Computed values

With r2SCAN, we obtain for tetragonal Ba₂NbTiO₆ [No. 123] ([100]–[001] shear strain: +6.75%) (remark: without LO-TO splitting) a maximum zone-center phonon frequency (no LO-TO splitting) of 650 cm-1. Calculations on Ta2NbN3 [P-6] with PW91 yield an atomic volume of 11.7 Å³/atom. With r2SCAN, we obtain for a 2D sheet of ZrPtS₂Se₂ (uniaxial ε = +4.5% along the shortest lattice translation) an a of 3.841 angstrom, a unit cell dimension b of 6.037 angstrom, a mean nearest-neighbor separation of 2.474 angstrom, a thickness between the outermost atoms of 3.126 angstrom, a minimum first-shell distance around S of 2.421 angstrom and a first-shell S bond distance (max.) of 2.609 angstrom. With r²SCAN+rVV10, we obtain for orthorhombic CuTaO₃ [No. 63] (remark: doubtful: it relaxed to a cell whose proportions differ from the given one's by over 8%) a minimum optical phonon frequency ω_min at the Γ point (imaginary modes negative) of 52.02 cm-1. With PBE, we obtain for orthorhombic AgCuAl [No. 44] an electronic density of states near the Fermi level (within about 0.2 eV) of 0.231 states/eV per atom and a mean Fermi velocity ⟨vF⟩ of 10.93 10⁵ m/s. Calculations on a 2D sheet of NbW₃Se₆Te₂ with PBEsol yield a mean nearest-neighbor separation of 2.564 angstrom, a thickness between the outermost atoms of 3.621 angstrom, an a of 6.702 angstrom, a unit cell dimension b of 11.54 angstrom and an average distance from the Nb site to its 6 nearest neighbors of 2.630 angstrom. Calculations on monoclinic SnGe₃Te₄ [No. 8] ((001) in-plane biaxial strain of -1.5%) with PET-OMat-S (machine-learned potential) yield an atomic volume of 29.2 Å³/atom. Calculations on tetragonal YNi₂B₂Si [No. 139] with PBEsol yield a crystallographic density Dx of 5.617 g/cm3, a mean nearest-neighbor separation of 2.123 angstrom, an a of 3.904 angstrom, a lattice parameter c of 9.929 angstrom and an average distance from the Si site to its 2 nearest neighbors of 1.981 angstrom. Calculations on tetragonal BaSrTi₂O₆ [No. 123] (+1.5% [001] uniaxial strain) with rigid-ion Morse (force field) yield a strain energy Es of 1.216 meV per atom and a uniaxial stress (tension positive) of 2.083 GPa. Calculations on NaCl-type GaN with PBEsol yield an atomic volume of 9.4 Å³/atom. In experiments on GaN (P63mc), the volume is 11.52 Å³/atom (diffraction). Calculations on B1 BaTe (-2.4% [001] uniaxial strain) with GW (G0W0@PBE) yield a calculated minimum vertical band gap of 2.948 eV. Calculations on orthorhombic NiSi [No. 59] with PBEsol (remark: without LO-TO splitting) yield a maximum zone-center phonon frequency (no LO-TO splitting) of 416 cm-1. When NiSi (Pnma) is measured, the highest zone-centre phonon is 398 cm⁻¹ (film, Raman scattering at room temperature). Calculations on monoclinic Sc₅In₂N₇ [No. 12] ((010) in-plane biaxial strain of -1.6%) with PBEsol yield a calculated minimum vertical band gap of 0.795 eV. Calculations on 2H-ZnSe (+3% equibiaxial strain in (0001), other strain components zero) with HSE06@PBE yield a calculated energy band gap of 2.13 eV. As measured, unstrained ZnSe (wurtzite, P63mc) has a band gap of 2.8 eV (0 K, direct). With rSCAN, we obtain for a sheet of In2GaTe3 a calculated energy band gap of 1.91 eV. With PBEsol, we obtain for Sr2ZrTiO6 [I4/m] an a of 5.618 angstrom, a lattice parameter c of 8.085 angstrom, a crystallographic density Dx of 5.340 g/cm3, a mean nearest-neighbor separation of 2.099 angstrom and a minimum Ti–neighbor distance d_min of 1.960 angstrom.